## Y₂MgGe₂ in No. 127
PBEsol results
volume: 21.7 Å³/atom

## Al₄Ni₃ in No. 12
LDA results
volume: 13.5 Å³/atom

## rhombohedral barium titanium oxide
SevenNet-0 (machine-learned potential) results
volume: 13.5 Å³/atom
measured: volume = 12.83 Å³/atom (diffraction)

## β-Li2SO4 in P21/c, -1.5% uniaxial strain along [010]
MACE-MPA-0 (machine-learned potential) results
volume: 12.4 Å³/atom
measured: unstrained Li2SO4 (P21/c): volume = 11.70 Å³/atom (diffraction)

## AlB₃N₄ in No. 44
GFN1-xTB (tight binding) results
remark: doubtful: it relaxed to a cell whose proportions differ from the given one's by over 8%
volume: 11.6 Å³/atom

## indium(III) phosphide in No. 123
PBEsol results
volume: 21.0 Å³/atom
measured: InP (F-43m): volume = 25.41 Å³/atom (diffraction)

## Ti₃ZrSi₈ in No. 38, +1.6% uniaxial strain parallel to [010]
r2SCAN results
volume: 15.0 Å³/atom

## CaBaF₂Cl₂ in No. 166
PBE results
volume: 24.9 Å³/atom

## ZnHgF₄ in No. 141
PBE results
volume: 12.9 Å³/atom

## NiCo₂Fe₃ in No. 123
PET-OMat-S (machine-learned potential) results
volume: 11.5 Å³/atom

## TaNbAl6 in P4/mmm, +1% biaxial strain in the (001) plane
PBEsol results
volume: 15.9 Å³/atom

## Pb₂SSe in No. 166
SevenNet-l3i5 (machine-learned potential) results
volume: 28.6 Å³/atom

## Zn6S5Se in P3m1, +0.75% biaxial strain in the (0001) plane
PBEsol results
volume: 19.9 Å³/atom

## Al₅CuNiPt₂ in No. 156, at 4.5 GPa
PBEsol results
volume: 15.6 Å³/atom

## yttrium orthoscandate in No. 167, at 3 GPa
r2SCAN results
volume: 12.3 Å³/atom

## MoHfAs₂O₂ in No. 12
PBEsol results
volume: 15.9 Å³/atom

## Sn₃HfO₈ in No. 115
PBE results
volume: 11.8 Å³/atom

## VAuO₂ in No. 166
PBE+D3(BJ) results
volume: 13.3 Å³/atom

## Ru₂CeCaO₆ in No. 155, at 2 GPa
PBEsol results
volume: 11.3 Å³/atom

## Al₆Ir₂Pt in No. 47, +0.5% equibiaxial strain in (001)
PET-OMAD-S (machine-learned potential) results
volume: 17.1 Å³/atom

## HfTi3Si4 in Pm, Pm order with 40% unlike pairs
PET-OMat-S (machine-learned potential) results
volume: 15.5 Å³/atom

## Al₆Ir in No. 139
PBEsol results
volume: 15.6 Å³/atom

## MnFe2Ga in I4/mmm, +2.25% biaxial strain in the (001) plane
PBEsol results
volume: 11.3 Å³/atom

## NbLiS₃ in No. 148, -0.75% uniaxial strain parallel to [11̄00]
PBEsol results
volume: 18.8 Å³/atom